* Mg3 S2 in R32, rhombohedral: PET-OMat-S (machine-learned potential) frequency of the lowest Γ-point optical mode (negative values denote imaginary frequencies) 46.13 1/cm
* Ti3RuOs2 in P-3m1: PET-OMAD-S (machine-learned potential) heat of formation -0.70 eV atom⁻¹
* rock-salt SnSb: GGA-PBEsol bulk modulus 59 GPa
* hcp Sc, uniaxial strain ε = -1.5% along [0001]: GGA-PBEsol bulk resistivity × MFP, basal plane 13.53 10⁻¹⁶ Ω m², product of resistivity and electron mean free path along the c direction 4.943 10⁻¹⁶ Ω m², ΔE vs. the undeformed cell 1.491 meV atom⁻¹, uniaxial normal stress (compression negative) -1.495 GPa
* ZrTaCN in P4/mmm: GGA-PBEsol orientation-averaged ρλ product 7.564 10⁻¹⁶ Ω m², bulk resistivity × MFP, basal plane 7.857 10⁻¹⁶ Ω m², product of resistivity and electron mean free path along the c direction 7.038 10⁻¹⁶ Ω m², νH 0.232, polycrystalline longitudinal sound velocity 7.159 km s⁻¹, transverse wave speed cT in a polycrystalline solid 4.228 km s⁻¹
* Al1 Cu1 Hf2 in P4/mmm, tetragonal: r²SCAN (remark: without LO-TO splitting) highest optical phonon frequency at Γ 294 1/cm
* CaZn2P2 in P-3m1, -3% uniaxial strain along [0001]: r²SCAN volume per atom 18.7 Å^3/atom; vs lab value: unstrained CaZn2P2 (P-3m1): volume 19.31 Å³/atom (diffraction)
* K1 P2 Rh2 in I4/mmm, tetragonal: GGA-PBEsol electronic DOS in a window of about ±0.2 eV centered on the Fermi energy 0.290 states/eV per atom, GH 38.09 GPa, VRH-averaged elastic modulus E 94.40 GPa, c11 165.3 GPa, c12 79.62 GPa, c13 24.81 GPa